Computed values

| Crystal | Space group | Case | Method | Remark | Result | measured |
|---|---|---|---|---|---|---|
| CuPt-ordered In0.5Ga0.5Sb | - | - | DFT (LDA) | - | bulk modulus K 50 GPa | - |
| hexagonal Mo1 Nb1 Te4 | P-6m2, no. 187 | - | DFT (LDA) | - | electronic density of states at the Fermi level N(EF) 0.625 states/eV per atom | - |
| monoclinic ordered Hf0.5Zr0.5Cl4 | P2, no. 3 | ε_biax = +1.5% in the (001) plane | PET-OMAD-S+D3(BJ) (machine-learned potential) | - | E_strain 1.312 meV atom⁻¹; ⟨σ∥⟩ (tension positive) 0.512 GPa | - |
| tetragonal Ta3 W1 | P4/mmm, no. 123 | - | LAK | - | N(E) within ~0.2 eV of EF 1.015 states/eV per atom | - |
| trigonal ordered Ge0.25Si0.75 | P3m1, no. 156 | ε_biax = +1.2% in the (0001) plane | DFT-PBE | - | calculated bandgap 0.4 eV | - |
| NaCoS2O8 | Pnnm | - | PBE+U | - | formation energy per atom -1.8 eV atom⁻¹ | - |
| trigonal ordered Hg0.5Zn0.5S | P3m1, no. 156 | - | DFT-r2SCAN | doubtful: the gap is so narrow that the bands may be inverted | harmonic mean of the directional hole effective masses 0.254 mₑ | - |
| monoclinic niobium diantimonide (NbSb2) | C2/m, no. 12 | - | rSCAN | - | N(E) within ~0.4 eV of EF 0.214 states/eV per atom | - |
| Sr2NbSnO6 | P4/mmm | at 12 GPa | r2SCAN+rVV10 | - | electronic density of states at the Fermi level N(EF) 0.332 states/eV per atom | - |
| monoclinic Cd2 O6 S1 Se1 | Pm, no. 6 | fixed Pb2SeSO6 cell | DFT-PBEsol | - | mean nearest-neighbor separation 1.775 Å; average distance from the Cd site to its 9 nearest neighbors 2.747 Å | - |
| WMo2S4Se2 | P3m1 | +0.75% uniaxial strain along [1-100] | DFT-PBE | - | calculated minimum direct energy gap 0.876 eV | - |
| tetragonal tungsten trioxide | P4/nmm, no. 129 | ε_biax = -4.5% in the (110) plane | DFT-PBE | doubtful | distance from oxygen to the closest atom in its first coordination shell 1.762 Å | - |
| tetragonal nickel oxide (NiO) | P42/mmc, no. 131 | +2% strain along the [100] axis, no transverse cell relaxation | DFT-PBE | without LO-TO splitting | top zone-centre optical mode 632 cm⁻¹ | unstrained NiO (R-3m): highest zone-centre phonon = 398.6 cm⁻¹ (295 K, infrared reflectivity) |
| Zn5S2Se2Te | Imm2 | - | DFT-PBEsol | - | electron band mass 0.11 mₑ | - |
| monoclinic ordered Rb0.5Na0.5HO | Pm, no. 6 | under uniaxial strain of -2% in the [001] direction | DFT-PBEsol | - | cell length a 4.225 Å; cell parameter along the b axis 4.010 Å; c 5.795 Å; crystallographic density Dx 2.555 g/cc; mean nearest-neighbor separation 1.475 Å; distance from rubidium to the closest atom in its first coordination shell 2.759 Å | - |
| rhombohedral Cl12 Ga1 K4 Ta1 | R-3m, no. 166 | - | DFT-PBEsol | doubtful | c 35.00 Å | - |